- NaCl-type SrSe, (001) in-plane biaxial strain of +3%, no out-of-plane cell relaxation: HSE06@PBE theoretical band gap 3.17 eV; vs lab value: unstrained SrSe (NaCl type, Fm-3m): band gap = 3.81 eV (single crystal, 2 K, indirect, X conduction band to Γ valence band)
- LiAlSi (F-43m), at 10 GPa: HSE theoretical band gap 0.48 eV
- β-Li3Sb, [110] axis strained uniaxially by +1.6%: GGA-PBE theoretical band gap 0.62 eV; vs lab value: unstrained Li3Sb (β, Fm-3m): band gap = 1.25 eV
- rocksalt BaSe (Fm-3m), (001) in-plane biaxial strain of +0.75%: GGA-PBE theoretical band gap 1.97 eV; vs lab value: unstrained BaSe (Fm-3m): band gap = 3.7 eV
- MgZnSe2 (R-3m): GGA-PBEsol theoretical band gap 0.29 eV
- AlN (F-43m): HSE06@PBE theoretical band gap 4.61 eV; vs lab value: band gap = 5.4 eV (zincblende, indirect)
- cubic antiperovskite Ca3NSb: PBE0@PBE theoretical band gap 1.98 eV
- Hf2Ge (I4/mcm): PW91 theoretical band gap 0.00 eV; vs lab value: band gap = 0 eV (metallic, no gap)